## SnGeO2 (P4mm)
LDA results
average volume per atom: 14.9 Å3/atom

## InAlSb2 (P3m1), (11-20) slab, d_slab = 6.8 Å
PBEsol results
calculated smallest valence-to-conduction band gap at the same k-point: 0.932 eV

## TaNbC2 (C2)
PBE results
mean interatomic distance between carbon and its 5 nearest neighbouring atoms: 2.195 Å

## NaLiSe (F-43m)
SevenNet-l3i5 (machine-learned potential) results
heat of formation: -1.12 eV per atom

## Si2GeSn (R3m), Ga_Sn, substituted fraction x = 1/7
r²SCAN results
remark: doubtful: it includes the strain energy of another functional's geometry
energy of substitution: -0.39 eV

## TaTiO4 (Cmmm), (010) slab, d_slab = 6.8 Å
PBE results
remark: doubtful
mean density of states in a window of roughly ±0.2 eV centred on EF: 0.325 states/eV per atom
spin polarization P close to the Fermi level: 70.69 %

## 4H-tin disulfide (P6_3mc), 2D slab, 4L
PBE+D3(BJ) results
remark: doubtful
valence band maximum below the vacuum level: 6.60 eV
measured: SnS2 (P-3m1): ionisation energy 6.54 eV

## ThRu2Ge2 (I4/mmm)
PBEsol results
remark: without LO-TO splitting
highest Γ-point phonon frequency: 290 cm⁻¹

## Ag2Ni3Sn2 (Cm), (010) slab, d_slab = 8.0 Å
r²SCAN results
mean nearest-neighbour (NN) spacing: 2.500 Å
film thickness t from the outermost nuclear positions: 6.404 Å
closest atom–atom distance: 2.418 Å

## SnSi2Ge3N8 (Pm)
PBEsol results
conduction-band effective mass: 0.31 mₑ

## TiO2, (110) film, about 10 Å thick, with S for the outermost O
PBEsol results
mean density of states in a window of roughly ±0.2 eV centred on EF: 0.178 states/eV per atom
spin polarization P close to the Fermi level: 28.82 %
maximum spin magnetic moment on a single atom: 0.190 μ_B

## Ti3CN2 (P-3m1)
PBE results
heat of formation: -1.48 eV per atom

## Zn4SO3 (P-43m)
PBE results
unit-cell edge length a: 4.818 Å

## Li2ScAg2 (C2/m), neutral Li_Ag, 30-atom simulation cell, with respect to the elemental phases
PBE results
remark: doubtful: it includes the strain energy of another functional's geometry
formation enthalpy: 0.69 eV

## wurtzite InSb (P63mc)
PBEsol results
average volume per atom: 34.7 Å3/atom
measured: InSb (F-43m): volume 34.12 Å³/atom (diffraction)

## chalcopyrite cadmium silicon arsenide
PBEsol results
remark: doubtful
static dielectric constant ε0: 16.0

## Ti3PdSi4 (Pm)
PBEsol results
bulk modulus K: 149 GPa

## HfPtSi (F-43m), neutral Si vacancy, 24-atom cell, from the pure elements
PBEsol results
remark: doubtful: it includes the strain energy of another functional's geometry
formation enthalpy: 3.87 eV

## In5P2As2Sb (I-4m2), (100) slab, d_slab = 8.6 Å
revTPSS results
valence band maximum below the vacuum level: 4.72 eV

## Na2Be2O3 (P2_1/c), Ag_Na, substituted fraction x = 1/8
r²SCAN results
unit-cell edge length a: 4.923 Å
unit-cell parameter b: 5.231 Å
c-axis length: 5.342 Å
average distance from the dopant site to its 4 nearest neighbors: 2.335 Å
relative change in mean atomic volume: 1.404 %

## BiSbTe3 (P2/m), sheet, 2 layers
PBE+D3(BJ) results
conduction-band effective mass: 0.09 mₑ

## Si4C3Ge (Cm), (010) slab, d_slab = 6.4 Å
r²SCAN results
valence band maximum below the vacuum level: 5.06 eV

## Li4Zn2SiGeO8 (Pm)
rigid-ion Morse (force field) results
maximum zone-centre phonon frequency ω_max of the modelled cell: 872.3 cm⁻¹

## YSc2In2N5 (C2/m)
PBE results
hole effective mass (harmonic mean over directions): 0.669 mₑ

## Ge5Si2C (P3m1), neutral Ge_C, -0.5% biaxial strain in the (0001) plane of the ordered structure, 32-atom supercell
GFN1-xTB (tight binding) results
mean density of states in a window of roughly ±0.4 eV centred on EF: 0.166 states/eV per atom

## BaSn (Cmcm), (001) slab, d_slab = 11.8 Å
PBE results
mean nearest-neighbour (NN) spacing: 3.309 Å
film thickness t from the outermost nuclear positions: 9.838 Å
closest atom–atom distance: 2.915 Å

## HfSeTe (P3m1), sheet, 2 layers
vdW-DF-cx results
mean density of states in a window of roughly ±0.2 eV centred on EF: 0.198 states/eV per atom

## ScInN2 (C2/m)
PBEsol results
calculated smallest valence-to-conduction band gap at the same k-point: 1.411 eV

## rock-salt hafnium carbide, (001) slab, d_slab = 7.0 Å
PBEsol results
workfunction: 3.98 eV
measured: HfC (Fm-3m): work function 4.63 eV

## In4GaP5 (Cm)
PBEsol results
unit-cell edge length a: 7.094 Å
unit-cell parameter b: 4.095 Å
c-axis length: 16.92 Å

## Ir2PdNi3Si3 (Amm2)
PET-OMat-S (machine-learned potential) results
average volume per atom: 12.5 Å3/atom

## SrCaGe (Pnma), neutral Va_Ca, 24-atom simulation cell, with respect to the elemental phases
PBE results
formation enthalpy: 2.28 eV